Calculated properties

MgSiO3 post-perovskite (space group Cmcm), at 3 GPa
functional: PBEsol
median optical excitation energy: 13.00 eV

Ge4 Se5 Sn1 (space group C2/m)
functional: r2SCAN
volume: 23.2 Å3/atom

Mg1 Na1 Sb1 (space group P4/nmm), +2% uniaxial strain along [110], other dimensions held
functional: HSE06@PBE
theoretical band gap E<sub>g</sub>: 1.60 eV

gamma-GaSe (space group R3m), +1% uniaxial strain along [11-20]
functional: r2SCAN+D3(BJ)
reciprocal of the direction-averaged inverse hole effective mass: 0.307 m_0
energy relative to the unstrained structure: 0.674 meV per atom
uniaxial normal stress (compression negative): 0.935 GPa
expt.: GaSe (phase not stated): hole mass 0.5 m_e (density-of-states, approximate value, p-type, Hall constant)

Al6 Ni1 Ti1 (space group C2/m), C2/m order with 83% unlike pairs
functional: PBEsol
density of states N(E) averaged over approximately E<sub>F</sub> ± 0.4 eV: 0.449 states/eV per atom
energy relative to the C2/m ordering with 50% unlike pairs: 3.124 meV per atom

Se1 Te1 Zr1 (space group P2<sub>1</sub>/m)
functional: TM
density of states N(E) averaged over approximately E<sub>F</sub> ± 0.4 eV: 0.201 states/eV per atom

C<sub>3</sub>H<sub>12</sub>InN (space group R3m), at 3 GPa
functional: rVV10
electron effective mass m*: 2.09 m_0

Li3 Pd7 (space group C2/m), on the lattice of Ni7Li3
functional: OFR2
remark: doubtful: a control may not isolate what it is meant to, or may not be quite as described
density of states N(E) averaged over approximately E<sub>F</sub> ± 0.2 eV: 0.612 states/eV per atom

Ir1 O6 Sc3 (space group R-3), +0.5% biaxial strain in the (0001) plane
functional: SevenNet-l3i5 (machine-learned potential)
energy relative to the unstrained structure: 0.362 meV per atom
mean in-plane normal stress in the tension-positive convention: 0.949 GPa

Hf1 S8 Sn2 Zr1 (space group C2/m)
functional: r2SCAN
unit-cell edge length a: 12.80 Å
lattice parameter b: 7.344 Å
unit-cell edge length c: 7.340 Å
volumetric mass density: 4.461 g/cm³
average nearest-neighbour interatomic distance: 2.552 Å
cell angle beta (conventional cell): 124.5 deg

Ba1 Bi1 Hg1 Na1 (space group F-43m), +1.5% biaxial strain in the (111) plane
functional: WC
remark: doubtful
electron effective mass m*: 0.33 m_0

Cu1 Pd2 Pt3 (space group P-3m1), at 6 GPa
functional: EAM (force field)
volume: 13.8 Å3/atom

Cu2 Si2 U1 (space group I4/mmm)
functional: AM05+SOC
density of states N(E) averaged over approximately E<sub>F</sub> ± 0.4 eV: 1.258 states/eV per atom
highest spin moment of any atom: 1.634 μ_B
largest single-atom μ<sub>orb</sub> (magnitude): 2.373 μ_B
expt.: ordered moment 2 μB (for U, neutron powder diffraction)

La3Y2ScO9 (space group P3m1)
functional: r2SCAN
theoretical band gap E<sub>g</sub>: 3.58 eV

Al1 Ge1 Pt1 Sc1 (space group Cmcm)
functional: PBEsol
density of states N(E) averaged over approximately E<sub>F</sub> ± 0.2 eV: 0.353 states/eV per atom

Ge2 Rh2 U1 (space group I4/mmm)
functional: LDA
density of states N(E) averaged over approximately E<sub>F</sub> ± 0.4 eV: 1.633 states/eV per atom
highest spin moment of any atom: 1.779 μ_B

Ti3TaRu3Co (space group P4mm)
functional: r2SCAN
formation enthalpy: -0.66 eV per atom

Co2PtCu (space group P4mm)
functional: HSE06
density of states N(E) averaged over approximately E<sub>F</sub> ± 0.2 eV: 0.331 states/eV per atom
spin polarization around the Fermi energy: -31.74 %
highest spin moment of any atom: 2.222 μ_B

Cd2Zn2TeS3 (space group Cm)
functional: r2SCAN
formation enthalpy: -0.77 eV per atom

LiAl2TaO6 (space group R-3)
functional: HSE06
formation enthalpy: -2.89 eV per atom

In1 O3 Sc1 (space group Pmn2<sub>1</sub>)
functional: MACE-MPA-0+D3(BJ) (machine-learned potential)
lowest zone-center optical phonon frequency (negative if imaginary): 41.56 cm-1

Ga1 Ru1 V1 (space group P6<sub>3</sub>/mmc)
functional: LDA
formation enthalpy: -0.28 eV per atom

fcc Xe (space group Fm-3m)
functional: r2SCAN+D3(BJ)
theoretical band gap E<sub>g</sub>: 6.94 eV
expt.: band gap 9.3 eV (solid, 55 K)

Se1 Sn3 Te2 (space group P-3m1)
functional: AM05
lowest zone-center optical phonon frequency (negative if imaginary): 20.02 cm-1